First-principles data

| formula | symmetry | case | method | remark | result | measured |
|---|---|---|---|---|---|---|
| Lu2CCl2 | R-3m | at 4.5 GPa | r2SCAN+D3(BJ) | without LO-TO splitting | highest-frequency Γ mode without LO–TO splitting 581 1/cm | - |
| TiRh2Ga | I4/mmm | - | DFT (r2SCAN) | doubtful | ħω_p (directional average) 4.515 eV; in-plane Drude plasma frequency 1.405 eV; basal-plane resistivity scaling figure of merit (ρ_0λ) 144.8 10⁻¹⁶ Ω m² | - |
| L12 lanthanum tristannide | - | - | HISS | doubtful | DOS near E_F (about ±0.2 eV) 0.467 states/eV per atom | - |
| InAl3AsSb3 | R3m | - | DFT-LDA | - | directional harmonic mean hole mass ⟨1/m_h*⟩⁻¹ 0.134 mₑ | - |
| In3NAs2 | I-4m2, tetragonal | - | DFT (r2SCAN) | - | calculated density 5.994 g/cm3; nearest-neighbor distance averaged over all atoms 2.437 Å; lattice constant a 4.073 Å; c lattice constant 16.98 Å; average nearest-neighbor distance at the 4-coordinate N site 2.281 Å | - |
| C2Cl4S2 | P2_1/c, monoclinic | - | evGW0@r2SCAN | - | computed VBM–CBM gap 5.64 eV | - |
| hafnium disulphide | R-3m, rhombohedral | - | rev-vdW-DF2 | - | lowest q = 0 optical phonon frequency ν_opt (minus sign if imaginary) 141.6 1/cm | - |
| Ta | Im-3m | +2% uniaxial strain along [001] | DFT (r2SCAN) | - | resistivity ρ at 300 K 14.6 micro-ohm cm | unstrained Ta (body-centered cubic, Im-3m): resistivity = 13.5 μΩ cm (293 K) |
| HfV2Mo3 | Cmmm, orthorhombic | - | PET-MAD-S 1.6 (machine-learned potential) | without LO-TO splitting | highest-frequency Γ mode without LO–TO splitting 247 1/cm | - |
| CoRhAg2Te8 | C2/m, monoclinic | - | DFT (PBEsol) | - | v_L (polycrystal) 3.122 km s⁻¹; polycrystalline transverse sound velocity 1.792 km s⁻¹; Debye temperature from elastic constants 203.8 K | - |
| TaNbW6 | P4/mmm, tetragonal | - | BEEF-vdW | - | DOS near E_F (about ±0.2 eV) 0.382 states/eV per atom | - |
| carbon dioxide | R-3m, rhombohedral | external pressure of 1.5 GPa | r2SCAN+D3(BJ) | - | lowest q = 0 optical phonon frequency ν_opt (minus sign if imaginary) 193.8 1/cm | - |
| Ca2N2S | C2/c, monoclinic | +0.8% uniaxial deformation along [010] | DFT-LDA | - | DOS near E_F (about ±0.2 eV) 0.515 states/eV per atom | - |
| Nb3Ru | Pm-3n, cubic | - | SCAN+rVV10 | - | formation energy from the elements -0.28 eV/atom | - |
| L12 Ni3Co | Pm-3m | - | DFT (r2SCAN) | - | mean atomic volume 10.6 Å3/atom | - |
| MgLa2ZrO6 | R-3, rhombohedral | - | SOGGA | - | computed direct band gap 4.332 eV | - |
| Y2Si | R-3m, rhombohedral | - | DFT (r2SCAN) | - | DOS near E_F (about ±0.2 eV) 0.914 states/eV per atom; ⟨v_F⟩ 2.653 10⁵ m/s | - |
| ZnGa2SiAs4 | I-42m, tetragonal | (100)-plane biaxial strain: -1% | HISS | - | mean atomic volume 21.6 Å3/atom | - |
| ZnNbPt2 | P4/mmm, tetragonal | - | DFT (r2SCAN) | - | formation energy from the elements -0.71 eV/atom | - |
| RbBiIn2Cl6 | R3, rhombohedral | - | mBEEF | doubtful: it includes the strain energy of another functional's geometry | formation energy from the elements -1.28 eV/atom | - |
| lithium chromite | Cmcm, orthorhombic | - | DFT (PBEsol) | - | highest Γ-point phonon frequency of the simulation cell 662.3 1/cm; maximum site-projected spin moment 2.345 μ_B | LiCrO2 (R-3m): ordered moment = 2.68 μB (for Cr, neutron diffraction) |
| HgZnSeS | Cc | -2.4% uniaxial strain along [010] | Stillinger-Weber (force field) | - | mean atomic volume 23.7 Å3/atom | - |
| Sr3AsSb | Pmmn, orthorhombic | - | DFT (PBEsol) | without LO-TO splitting | highest-frequency Γ mode without LO–TO splitting 165 1/cm | - |
| molybdenum digermanide | P6_222, hexagonal | - | MS0 | - | mean atomic volume 14.9 Å3/atom | MoGe2 (Pnma): volume = 15.65 Å³/atom (diffraction) |
| Zn3InGaS6 | R3m, rhombohedral | - | DFT (PBEsol) | - | elastic stiffness constant C44 23.63 GPa; ν_H 0.333; v_L (polycrystal) 4.954 km s⁻¹; polycrystalline transverse sound velocity 2.482 km s⁻¹; Debye temperature from elastic constants 304.6 K | - |
| NaSrAs | F-43m, cubic | - | DFT (PBEsol) | doubtful | orientationally averaged electronic relative permittivity ε_r,∞ 6.540; static refractive index n(0) averaged over directions 2.557 | - |
| Ti4CN2 | I4/mmm, tetragonal | - | DFT (PBEsol) | doubtful: two programs disagree under PBEsol | elastic stiffness constant C11 461.2 GPa | - |
| Ca2Rh3Pd | R-3m | - | hybrid DFT (HSE06) | - | lowest q = 0 optical phonon frequency ν_opt (minus sign if imaginary) 86.01 1/cm | - |
| ZrTi3N2 | Amm2, orthorhombic | - | RPA@r2SCAN | - | formation energy referenced to the Pnnm phases of Zr2N and Ti2N 39.00 meV atom⁻¹ | - |
| K3H2F | Immm, orthorhombic | external pressure of 1.5 GPa | optB88-vdW | - | lowest q = 0 optical phonon frequency ν_opt (minus sign if imaginary) 106.3 1/cm | - |
| LaMgNi2Ga2 | P-3m1, trigonal | external pressure of 9 GPa | DFT (r2SCAN) | - | computed VBM–CBM gap 0.00 eV | - |
| cubic WSnO4 | - | - | hybrid DFT (HSE06) | - | formation energy from the elements -1.84 eV/atom | WSnO4 (phase not stated): formation enthalpy = -1163 kJ/mol, or -2.009 eV/atom (298 K) |